Computed values

According to PET-MAD-S 1.6 (machine-learned potential), CsAuF6 in R-3m has a formation energy of -1.72 eV/atom.
At the HSE06 hybrid DFT level, Au5 Sc1 in #123 (at the lattice parameters of YAu₅) shows a density of states within about 0.2 eV of the Fermi level of 0.359 states/eV per atom.
According to PET-MAD-S 1.6 (machine-learned potential), Cd2 Te7 Zn5 in #160 has a lowest optical phonon at the zone centre (negative if imaginary) of 19.85 cm⁻¹, a mean lattice thermal conductivity at 300 K of 6.018 W/(m K), a lattice thermal conductivity across the c axis at 300 K of 6.904 W/(m K), a lattice thermal conductivity along the c axis at 300 K of 4.246 W/(m K) and a mean lattice thermal conductivity at 300 K with a single isotope of each element of 6.205 W/(m K).
At the DFT-LDA level, KNaBa2Br6 in R3 (+1.5% biaxial strain in the (0001) plane, other dimensions held) shows a calculated band gap of 4.08 eV.
At the HSE06 hybrid DFT level, stannite-type Cu₂HgSnS₄ (-2.4% strain applied along the [100] axis) shows a calculated band gap of 0.84 eV. As measured, unstrained Cu2HgSnS4 (I-42m) has a band gap of 0.9 eV (powder, diffuse reflectance).
According to r2SCAN meta-GGA, Ga1 Pt1 V1 in #189 has a magnetic moment of 0.65 μB/atom.
According to HSE06 hybrid DFT, Ag3 Mg2 Ni1 in #166 (at the lattice parameters of Mg₂NiCu₃) has a density of states within about 0.2 eV of the Fermi level of 0.261 states/eV per atom.
At the r²SCAN+rVV10 level, NaSnIrH6 in P3m1 shows a hole mass (harmonic mean over directions) of 0.642 m_e.